antiperovskite Fe3GaN in Pm-3m, spins ferromagnetic by GGA-PBEsol => spin polarisation near the Fermi level -24.35 %, largest spin moment on one atom 1.707 μB
2H-CuScO2 in P63/mmc by GGA-PBE => calculated smallest direct gap 2.347 eV; vs experiment: CuScO2 (3-layer polytype, R-3m): optical gap 3.88 eV (powder, UV-vis absorption spectra)
orthorhombic Cd2BaS3 in Cmmm, No. 65 by AM05 => volume 27 Å³/atom
InGaSeTe in Ima2 by PET-OMat-S (machine-learned potential) => volume 30 Å³/atom
AlGaN2 in Cm by HSE06@PBE => calculated smallest direct gap 4.283 eV
rock-salt InN in Fm-3m by GGA-PBEsol => shear modulus (Hill average) 104.8 GPa, Young's modulus (Hill average) 263.2 GPa, energy relative to the wurtzite structure 163.5 meV/atom, Poisson's ratio (Hill average) 0.255, longitudinal speed of sound in a polycrystal 6.123 km/s, transverse speed of sound in a polycrystal 3.510 km/s
CdSe in Fm-3m by LDA => bulk modulus 88 GPa; vs experiment: bulk modulus 74 GPa (6-coordinate, high-pressure phase)
hexagonal SiGe in P63/mmc, No. 194 by MACE-MPA-0 (machine-learned potential) => volume 18 Å³/atom
monoclinic V2LuNa3O8 in P21/c, No. 14 by PBE+U => formation energy -2.7 eV/atom
α-calcium orthosilicate in P-3m1, No. 164 by r²SCAN => energy relative to the Pnma structure 128.1 meV/atom
cubic zirconium oxide sulfide by GGA-PBEsol (remark: doubtful) => mean distance to the nearest neighbour 2.237 Å, lattice constant a 5.668 Å, mean distance from the Zr site to its 3 nearest neighbours 2.068 Å; vs experiment: a = 5.7 Å (cubic)
trigonal RuHfN2 in P3m1, No. 156 by GGA-PBEsol => volume 11 Å³/atom
triclinic MgH4As2O8 in P-1, No. 2 by GGA-PBE => formation energy -1.3 eV/atom
trigonal PbAg2GeO4 in P-3m1, No. 164, under 2 GPa pressure by r²SCAN => volume 15 Å³/atom
trigonal NbSiC2 in P3m1, No. 156, +2% isotropic strain within the (0001) plane by LDA (VWN) => density of states within about 0.2 eV of the Fermi level 0.323 states/eV per atom
tetragonal CoRuSi4 in P4/mmm, No. 123 by GGA-PBE => lowest optical phonon at the zone centre (negative if imaginary) 133.7 cm⁻¹